How well do first-principles methods describe C4H6ClLiO6 (P-1)?

Volume. Experiment gives 10.29 Å³/atom (110 K, diffraction). Calculations give 9.82 Å³/atom with r2SCAN+rVV10.